DFT results

Q: What does LAK give for Ca3Ga3Ge2Pd in P-62m ((0001) in-plane biaxial strain of +3%)?
A: The density of states within about 0.2 eV of the Fermi energy is 0.269 states/eV per atom.

Q: What does rVV10 give for C4H12CdI2N4S4 in Fdd2?
A: The calculated Eg (direct) is 2.277 eV.

Task: estimate the r2SCAN meta-GGA result for Ni4FeGa5 in P4/mmm.
Answer: V/N 11.9 A^3/atom

Task: estimate the PET-OMat-S (machine-learned potential) result for Ni3Al2 in P4/mbm (at 6 GPa).
Answer: V/N 11.8 A^3/atom

Q: What does Stillinger-Weber (force field) give for Cd5Se7Zn2 in R3m ((0001) in-plane biaxial strain of +1.5%)?
A: The energy difference ΔE with respect to the unstrained lattice is 4.420 meV per atom and the mean in-plane normal stress in the tension-positive convention is 1.776 GPa.

Task: estimate the rVV10 result for C2N2S in Pbca (+2% biaxial strain in the (100) plane).
Answer: V/N 17.3 A^3/atom
Experimentally, unstrained C2N2S (Pbca) has a volume of 18.88 Å³/atom (diffraction).

Task: estimate the PET-OMat-S (machine-learned potential) result for Co3Ga2In2 in R-3m ((10-10) plane strained biaxially by +1.5%, remaining dimensions unchanged).
Answer: energy difference ΔE with respect to the unstrained lattice 5.374 meV per atom and mean in-plane normal stress in the tension-positive convention 3.594 GPa

Q: What does DFT (PBEsol) give for strontium trisulfide in Aea2 ((001) in-plane biaxial strain of -2.4%) (remark: doubtful: two programs disagree under PBEsol)?
A: The conduction-band effective mass is 0.65 mₑ.

Q: What does r2SCAN+rVV10 give for SbTi3 in Cmcm?
A: The density of states within about 0.2 eV of the Fermi energy is 1.049 states/eV per atom.

Q: What does rev-vdW-DF2 give for ScICl in P-1?
A: The V/N is 27.3 A^3/atom.

Q: What does RPA@r2SCAN give for Nb9Ti in P4/mmm?
A: The formation energy is 0.01 eV per atom.

Q: What does BLYP give for AgCu4NiSn2 in Pm (+1% biaxial strain in the (010) plane)?
A: The density of states within about 0.2 eV of the Fermi energy is 0.380 states/eV per atom.

Q: What does DFT (PBEsol) give for Cu6Si in R-3m?
A: The formation energy is -0.04 eV per atom.

Task: estimate the HSE06+D3(BJ) result for C10H10F6IN2P in C2/m.
Answer: calculated band-gap energy 4.70 eV

Q: What does WC give for Br4I2K2Ti in C2/m (pressure: 6 GPa)?
A: The hole effective mass (harmonic mean over directions) is 0.614 mₑ.

Task: estimate the HSE06 hybrid DFT result for F6ITl in R-3m (lattice parameters set to CsIF6 values).
Answer: calculated Eg (direct) 4.879 eV and median photon energy of the optical transitions 9.210 eV